Computed values

formula; symmetry; case; lab value; functional; remark; mean atomic volume [Å³ per atom]
GaB3N4; Imm2; at 3 GPa; -; rev-vdW-DF2; -; 10
SrCaZr2O6; I-42m; -; -; WC; -; 13
CuPt-ordered Ga2AsSb; -; -; -; PBEsol; -; 26
GeSiN2O; Cc; -; -; MACE-MPA-0 (machine-learned potential); -; 13
Hf4CN3; Pmmm; uniaxial strain ∥ [001]: +2.4%; -; PBE; -; 12
Hg4ZnSe5; R3m; (0001) plane strained biaxially by +1%; -; LAK; -; 30
TmZrSb; I4/mmm; +2.4% uniaxial strain along [110]; -; PBEsol; -; 25
SnSi3O8; R3m; -; -; PBEsol; -; 19
CoNiGeSi; Pmm2; -; -; optB86b-vdW; doubtful: it relaxed to a cell whose proportions differ from the given one's by over 8%; 12
CdZnTe2; P3m1; -; -; bond-order (force field); -; 31
SnZr2CGe2; P3m1; -; -; rev-vdW-DF2; -; 22
Rb2LiBiCl6; P4/mmm; -; -; PET-OMat-S (machine-learned potential); -; 32
IrCoNi2Si8; P4mm; -; -; GFN1-xTB (tight binding); -; 15
Hf2Ti3N5; I4/mmm; uniaxial strain ∥ [100]: +0.75%; -; PET-MAD-S 1.6 (machine-learned potential); -; 11
HfCoNiSi2; I-4m2; -; -; MACE-MPA-0 (machine-learned potential); -; 14
Na4SrSe2I2; P4/mmm; -; -; PET-OMat-S (machine-learned potential); -; 36
PtCd2Zn; P4/mmm; uniaxial strain ∥ [001]: +1%; -; PBEsol; -; 17
CSi3; R3m; -; -; PW91; -; 15
GaSe; P63/mmc; -; GaSe (P-6m2): volume = 24.14 Å³/atom (diffraction); rev-vdW-DF2; -; 22
CsPbCl2Br; P4/mmm; -; -; SevenNet-l3i5 (machine-learned potential); -; 40
TaNbV2N4; Pm; uniaxial strain ∥ [100]: -1.5%; -; PBE; -; 10
SrSc2ZrO6; Pmc21; -; -; PBEsol; -; 12
In3GaAs2Sb2; P-4m2; -; -; PBEsol+D3; -; 30
Au2PdSn2Sb; P-4m2; -; -; MACE-MPA-0 (machine-learned potential); -; 24